| Crystal | Symmetry | System | measured | Method | Remark | Result |
|---|---|---|---|---|---|---|
| TlGaSeTe | P-6m2, No. 187 | - | - | HSE06+D3(BJ) | - | formation energy from the elements -0.27 eV/atom |
| Pb3Be3S2Se4 | Cm | +1.5% uniaxial strain along [010] | - | DFT (PBEsol) | doubtful | electron effective mass 0.75 m_e |
| CVMo | P3m1, No. 156 | - | - | WC | - | average DOS within approximately ±0.2 eV of the Fermi level 0.551 states/eV per atom |
| HfZrSe2Te2 | P-3m1, No. 164 | +1% (0001) biaxial strain | - | HSE06+D3(BJ) | - | calculated energy gap 0.34 eV |
| Ti3Ru2Cu | I4/mmm, No. 139 | I4/mmm atomic arrangement with 67% mixed pairs | - | WC | - | average DOS within approximately ±0.4 eV of the Fermi level 0.713 states/eV per atom |
| Ba2LaCoO6 | Fm-3m | - | - | PBEsol+DMFT | - | largest lasting magnetic moment of any d shell in the paramagnetic regime 1.946 μB; highest instantaneous on-site magnetic moment of the d electrons 2.309 μB |
| CaReF6 | R-3m, No. 166 | - | - | DD-RSH-CAM | - | calculated energy gap 7.60 eV |
| BaAuCu2 | R-3m, No. 166 | - | - | hybrid DFT (HSE06) | - | calculated energy gap 0.00 eV |
| Mn16GaGe | C2/m, No. 12 | - | - | DFT (PBEsol) | - | average DOS within approximately ±0.4 eV of the Fermi level 1.237 states/eV per atom; VRH shear modulus G 110.1 GPa; Young's modulus (Voigt–Reuss–Hill average) 290.2 GPa; Hill-averaged Poisson ratio 0.318; longitudinal sound velocity vl (polycrystalline) 6.859 km/s; transverse sound velocity vt of the polycrystalline aggregate 3.541 km/s |
| TaSe2 | Fmm2, No. 42 | +1% (010) biaxial strain | - | HSEsol+SOC | - | average DOS within approximately ±0.2 eV of the Fermi level 0.497 states/eV per atom; average Fermi velocity 3.793 10⁵ m/s |
| gamma-GaSe | R3m | +0.8% uniaxial strain along [1-100] | unstrained GaSe (R3m): band gap = 2.0 eV | DD-r2SCANH | - | calculated minimum direct band gap 2.031 eV |
| MgTi3N | Pm-3m, No. 221 | - | - | PET-OMat-S (machine-learned potential) | - | VRH shear modulus G 76.07 GPa; Young's modulus (Voigt–Reuss–Hill average) 192.9 GPa; elastic stiffness c11 237.2 GPa; elastic stiffness c12 89.56 GPa; elastic stiffness c44 77.61 GPa; Hill-averaged Poisson ratio 0.268 |